| Compound | Space group | System | Method | Remark | Volume [Å³/atom] | experiment |
|---|---|---|---|---|---|---|
| Na2HgSiSe4 | I-42m | - | DFT (PBEsol) | - | 23.4 | - |
| Mg2Pt2Ga | C2/m | - | PET-OMat-S (machine-learned potential) | - | 17.8 | - |
| Lu4NO3 | Pm-3m | - | TPSS | doubtful: the cell may not be fully relaxed | 12.0 | - |
| Sc6Bi2SbS3 | C2/m | -0.8% uniaxial strain parallel to [010] | HISS | - | 21.4 | - |
| Y2ZrP3 | I4/mmm | - | rev-vdW-DF2 | - | 20.8 | - |
| Co2SbAsS2 | P21 | +3% uniaxial strain along [001] | rev-vdW-DF2 | - | 15.8 | - |
| KMgBi | P4/nmm | - | PET-MAD-S 1.6 (machine-learned potential) | - | 33.5 | - |
| NiAs-type niobium monosulfide | - | +2% uniaxial strain parallel to [1-100] | r2SCAN meta-GGA | - | 15.7 | unstrained NbS (P63/mmc): volume = 15.42 Å³/atom (diffraction) |
| ordered Ba0.5Ca0.5Si2 | I-4m2 | - | r2SCAN meta-GGA | - | 23.1 | - |
| TiAg2Au | I4/mmm | - | r2SCAN meta-GGA | doubtful: it relaxed to a cell whose proportions differ from the given one's by over 8% | 17.1 | - |
| C2F6S | P2_1/m | - | PET-MAD-S 1.6+D3(BJ) (machine-learned potential) | - | 13.5 | - |
| MoAlB4 | P6/mmm | -1.6% uniaxial strain parallel to [1-100] | PET-OMat-S (machine-learned potential) | - | 8.5 | - |
| CsInRuH6 | P312 | - | DFT-LDA | - | 13.8 | - |
| TaNb2Cr2Mo | Cmmm | - | HSE06 hybrid DFT | - | 15.3 | - |
| CoCuAl | I4mm | -1.2% uniaxial strain parallel to [110] | PET-OMat-S (machine-learned potential) | - | 11.9 | - |
| Ba2Sr2Ag | P4/mmm | - | DFT (PBEsol) | - | 50.1 | - |
| NaBiSe2 | R-3m | - | DFT (PBEsol) | - | 26.4 | - |
| LiNbIrIn | F-43m | - | r2SCAN meta-GGA | - | 15.9 | - |
| ilmenite-type calcium metaplumbate | - | - | SevenNet-0 (machine-learned potential) | - | 15.0 | - |
| SnHgS2 | R3m | - | DFT (PBEsol) | - | 25.5 | - |
| La3AgAl3Ge2 | P-62m | - | DFT (PBEsol) | - | 22.5 | - |
| RbCsIn2Se4 | P-6m2 | - | r2SCAN meta-GGA | - | 29.7 | - |
| Cu2HgTiTe4 | I-42m | - | DFT (PBEsol) | - | 28.0 | - |
| LiSr2AgO4 | P4/mmm | +1.5% uniaxial strain along [001] | rVV10 | - | 14.4 | - |